Calculated properties

- LaNiO2 (P4/mmm): PBEsol lattice constant a 3.885 Å, lattice constant c 3.350 Å, density 7.540 g/cm³, mean distance to the nearest neighbour 2.098 Å, shortest distance from Ni to its first shell of neighbours 1.943 Å, longest distance from Ni to its first shell of neighbours 1.943 Å [experiment: a = 3.958, c = 3.363 Å (infinite-layer tetragonal, 300 K, powder XRD)]
- KYO2 (P63/mmc): r²SCAN lattice constant a 3.451 Å, lattice constant c 12.42 Å, density 4.147 g/cm³, mean distance to the nearest neighbour 2.425 Å
- Mo2Cr3Fe (R-3m), -1.5% [11-20] uniaxial strain: r²SCAN lattice constant a 4.697 Å, lattice constant c 11.93 Å, density 8.918 g/cm³, mean distance to the nearest neighbour 2.474 Å, shortest distance from Mo to its first shell of neighbours 2.736 Å, longest distance from Mo to its first shell of neighbours 2.949 Å
- NiPt5Cu4Ga2 (C2/m): r²SCAN lattice constant a 7.883 Å, lattice constant b 6.998 Å, lattice constant c 6.152 Å, density 14.74 g/cm³, mean distance to the nearest neighbour 2.597 Å, β of the conventional cell 108.6 °
- Ta3Nb4 (I4/mmm), -1.6% biaxial strain in the (001) plane: r²SCAN lattice constant a 3.254 Å, lattice constant c 23.55 Å, density 12.18 g/cm³, mean distance to the nearest neighbour 2.848 Å, shortest distance from Ta to its first shell of neighbours 2.850 Å, longest distance from Ta to its first shell of neighbours 2.854 Å
- hexagonal GaN, +2.4% [1-100] uniaxial strain: r²SCAN lattice constant a 3.241 Å, lattice constant c 5.172 Å, density 6.006 g/cm³, mean distance to the nearest neighbour 1.957 Å, shortest distance from Ga to its first shell of neighbours 1.957 Å, longest distance from Ga to its first shell of neighbours 1.967 Å [experiment: unstrained GaN (wurtzite, P63mc): a = 3.189, c = 5.185 Å (298 K), density = 6.1 g/cm³ (300 K)]
- Al2B3P4As (R3m): r²SCAN lattice constant a 3.494 Å, lattice constant c 43.91 Å, density 3.060 g/cm³, mean distance to the nearest neighbour 2.089 Å
- antipolar orthorhombic HfO2: r²SCAN lattice constant a 5.063 Å, lattice constant b 10.01 Å, lattice constant c 5.230 Å, density 10.55 g/cm³, mean distance to the nearest neighbour 2.076 Å [experiment: a = 5.06, b = 10.017, c = 5.228 Å (diffraction, on the paper's own axes); HfO2 (phase not stated): density = 10.2 g/cm³]
- InGaTe3 (Cmc21), +4.5% [100] uniaxial strain: r2SCAN+D3(BJ) lattice constant a 4.424 Å, lattice constant b 21.35 Å, lattice constant c 6.904 Å, density 5.779 g/cm³, mean distance to the nearest neighbour 2.688 Å, shortest distance from Te to its first shell of neighbours 2.582 Å
- CaO4 (P2/m): rVV10 lattice constant a 3.253 Å, lattice constant b 3.246 Å, density 2.693 g/cm³, mean distance to the nearest neighbour 1.588 Å, β of the conventional cell 96.58 °
- Cu2ZnHfS4 (I-42m), -0.8% biaxial strain in the (001) plane: r²SCAN lattice constant a 5.407 Å, lattice constant c 10.74 Å, density 5.282 g/cm³, mean distance to the nearest neighbour 2.319 Å, shortest distance from S to its first shell of neighbours 2.302 Å, longest distance from S to its first shell of neighbours 2.406 Å
- Co4HfNbSi4 (Cmmm): r²SCAN lattice constant a 5.162 Å, lattice constant b 9.618 Å, lattice constant c 5.163 Å, density 8.027 g/cm³, mean distance to the nearest neighbour 2.332 Å, shortest distance from Si to its first shell of neighbours 2.207 Å
- Sc6AlSn (P4/mmm): r²SCAN lattice constant a 4.467 Å, lattice constant c 8.943 Å, density 3.866 g/cm³, mean distance to the nearest neighbour 3.125 Å
- NaCaAt3 (P63/mmc), under 2 GPa pressure: r²SCAN lattice constant a 8.248 Å, lattice constant c 7.224 Å, density 5.408 g/cm³, mean distance to the nearest neighbour 3.323 Å, shortest distance from At to its first shell of neighbours 3.122 Å, longest distance from At to its first shell of neighbours 3.122 Å
- ordered Ga0.25Al0.75P0.75Sb0.25 (R3m): HSE06 lattice constant a 7.984 Å, lattice constant c 9.768 Å, density 3.376 g/cm³, mean distance to the nearest neighbour 2.422 Å, mean distance from P to its 4 nearest neighbours 2.405 Å
- Y3Sc2InN6 (C2/m), +2.4% [010] uniaxial strain: r²SCAN lattice constant a 10.52 Å, lattice constant b 4.876 Å, lattice constant c 6.648 Å, density 5.704 g/cm³, mean distance to the nearest neighbour 2.290 Å, shortest distance from Sc to its first shell of neighbours 2.223 Å
- Rb2KTeH (P4/mmm): r²SCAN lattice constant a 5.565 Å, lattice constant c 5.450 Å, density 3.331 g/cm³, mean distance to the nearest neighbour 2.982 Å, mean distance from K to its 2 nearest neighbours 2.725 Å
- ordered SrNiSi2.5Ge0.5 (Amm2), under 6 GPa pressure: r²SCAN lattice constant a 5.807 Å, lattice constant b 5.818 Å, lattice constant c 9.699 Å, density 5.125 g/cm³, mean distance to the nearest neighbour 2.445 Å, shortest distance from Si to its first shell of neighbours 2.277 Å
- CaAuInGa (C2/m), at 4.5 GPa: r²SCAN lattice constant a 10.33 Å, lattice constant b 4.459 Å, lattice constant c 7.084 Å, density 8.585 g/cm³, mean distance to the nearest neighbour 2.760 Å, shortest distance from Ga to its first shell of neighbours 2.611 Å
- WC-type VN (P-6m2): r²SCAN lattice constant a 2.731 Å, lattice constant c 2.639 Å, density 6.326 g/cm³, mean distance to the nearest neighbour 2.056 Å, mean distance from V to its 6 nearest neighbours 2.056 Å [experiment: VN (Fm-3m): density = 6.13 g/cm³ (298 K)]
- Sc2O3 (C2/m): HSE06 lattice constant a 11.81 Å, lattice constant b 3.151 Å, lattice constant c 6.754 Å, density 3.817 g/cm³, mean distance to the nearest neighbour 2.028 Å, β of the conventional cell 107.2 ° [experiment: Sc2O3 (cubic, Ia-3): density = 3.86 g/cm³ (293 K)]
- PbSn2Te2Se (C2): r²SCAN lattice constant a 7.693 Å, lattice constant b 13.76 Å, lattice constant c 7.729 Å, β of the conventional cell 109.8 °
- BaAl2O4 (Ama2): r²SCAN lattice constant a 8.808 Å, lattice constant b 9.124 Å, lattice constant c 5.172 Å, density 4.079 g/cm³, mean distance to the nearest neighbour 1.893 Å [experiment: BaAl2O4 (P63): density = 3.99 g/cm³]
- MgCN2 (R-3m): r²SCAN lattice constant a 3.255 Å, lattice constant c 14.13 Å, density 2.472 g/cm³, mean distance to the nearest neighbour 1.467 Å, mean distance from Mg to its 6 nearest neighbours 2.192 Å [experiment: a = 3.273, c = 14.128 Å (powder X-ray diffraction)]